First-principles data

compound; space group; case; lab value; theory; remark; result
ordered ZnSe₀.₂Te₀.₈; #82; -; -; DD-PBE0; -; "computed smallest direct gap 1.796 eV; 50th-percentile optical transition energy 5.018 eV"
Cs₂TaBr₆; #225; -; -; BEEF-vdW; without LO-TO splitting; maximum zone-center phonon frequency (no LO-TO splitting) 194 cm-1
La₂ScGaO₆; #12; -; -; SevenNet-l3i5 (machine-learned potential); -; heat of formation -3.09 eV/atom
NaLi2CrO4; I-42m; at 10 GPa; -; DFT (r2SCAN); -; ΔV/V -14.13 %
Mn₂CoZn; #216; -; -; optB88-vdW; not the ground state; net magnetization 1.75 Bohr magnetons per atom
NpPt₂; #227; -; -; hybrid DFT (HSE06); -; V/N 19.1 Å^3/atom
Mo6PtNi2; P-3m1; -; -; EAM (force field); -; V/N 15.6 Å^3/atom
titanium(IV) selenide (TiSe₂); #194; -; TiSe2 (P-3m1): volume = 21.80 Å³/atom (diffraction); GFN1-xTB (tight binding); doubtful: it relaxed to a cell whose proportions differ from the given one's by over 8%; V/N 19.4 Å^3/atom
Nb₃Si₂; #127; -; -; DFT (r2SCAN); -; "C33 312.9 GPa; C44 137.8 GPa; polycrystalline Poisson's ratio ν (Hill average) 0.249; longitudinal acoustic velocity (polycrystalline average) 7.236 km/s; transverse wave speed cT in a polycrystalline solid 4.185 km/s; Debye temperature from elastic constants 550.3 K"
dihafnium sulfide (Hf₂S); #194; -0.8% uniaxial deformation along [11̄00]; -; AM05; -; computed bandgap 0.00 eV
Zr5SSe9; P3m1; -3% biaxial strain in the (0001) plane; -; PET-OMat-S+D3(BJ) (machine-learned potential); -; "elastic strain energy 17.99 meV/atom; mean in-plane stress (negative in compression) -4.147 GPa"
Cd₄Ga₆O₁₂S; #217; -; -; DFT (PBEsol); -; V/N 16.1 Å^3/atom